First-principles data

* trigonal AlAg₂Lu₃ (#164): DFT (PBEsol) (remark: without LO-TO splitting) maximum zone-center phonon frequency (no LO-TO splitting) 246 cm-1
* rhombohedral MoLu₃O₆ (#148): PET-OMat-S (machine-learned potential) (remark: without LO-TO splitting) maximum zone-center phonon frequency (no LO-TO splitting) 627 cm-1
* Cd4Zn2Se2Te3S (P1): HSE06 hybrid DFT (remark: without LO-TO splitting) maximum zone-center phonon frequency (no LO-TO splitting) 274 cm-1
* ZrCu2Zn (Fm-3m): PET-OMAD-S (machine-learned potential) (remark: without LO-TO splitting) maximum zone-center phonon frequency (no LO-TO splitting) 224 cm-1
* orthorhombic Al₂GaN₃ (#44): DFT (PBEsol) (remark: without LO-TO splitting) maximum zone-center phonon frequency (no LO-TO splitting) 719 cm-1
* cubic Zr₃ScN (#221): MACE-MPA-0 (machine-learned potential) (remark: without LO-TO splitting) maximum zone-center phonon frequency (no LO-TO splitting) 438 cm-1
* tetragonal Ag₂BaSiSe₄ (#121), (001) biaxial strain, ε = +1.5%: r2SCAN meta-GGA (remark: without LO-TO splitting) maximum zone-center phonon frequency (no LO-TO splitting) 403 cm-1
* high-pressure clinoenstatite (magnesium metasilicate), under 2 GPa: r2SCAN meta-GGA (remark: without LO-TO splitting) maximum zone-center phonon frequency (no LO-TO splitting) 1083 cm-1 [lab value: MgSiO3 (R-3) at ambient pressure: highest zone-centre phonon 802 cm⁻¹ (powder, 293 K, Raman spectroscopy)]